DFT results

* ordered Sr0.5Ca1.5LaSbO6 (P1, #1): r2SCAN+rVV10 magnetic moment 0.0 μB/atom
* Li7Mo12S16 (P1, #1): r2SCAN (remark: the magnetic order is undecided) magnetic moment 0.0 μB/atom
* Ag2HgGeSe4 (I-42m, #121): r2SCAN+rVV10 magnetic moment 0.0 μB/atom
* Tl2SnSe4 (P21/c, #14): r2SCAN magnetic moment 0.0 μB/atom
* Cs4AuCl (P2/m): r2SCAN+rVV10 magnetic moment 0.0 μB/atom
* Na2AuAs (Cmcm, #63): r2SCAN magnetic moment 0.0 μB/atom
* Ti2N (P-31m, #162): r2SCAN magnetic moment 0.0 μB/atom
* EuTiO3 (Pm-3m, #221): r2SCAN (remark: the magnetic order is undecided) magnetic moment 0.0 μB/atom [experiment: EuTiO3 (perovskite, slightly tetragonal at low temperature, I4/mcm): saturation moment per atom = 1.346 μB (powder, SQUID magnetometry)]
* ZnAu2F8 (P21/c): r2SCAN magnetic moment 0.0 μB/atom
* Y16Rh15In (Fm-3m, #225): r2SCAN magnetic moment 0.0 μB/atom
* Li4Zr3O8 (P2/c): r2SCAN+rVV10 magnetic moment 0.0 μB/atom
* CsW2O6 (Fd-3m, #227): r2SCAN magnetic moment 0.1 μB/atom
* Li6Sr2Al (C2/m, #12): r2SCAN+rVV10 magnetic moment 0.0 μB/atom
* NbWSeS3 (Pm, #6): r2SCAN+D4 magnetic moment 0.0 μB/atom
* Ta2NbSe2S4 (Cm): r2SCAN+D4 magnetic moment 0.0 μB/atom
* inverse perovskite Eu3SnO: r2SCAN magnetic moment 4.2 μB/atom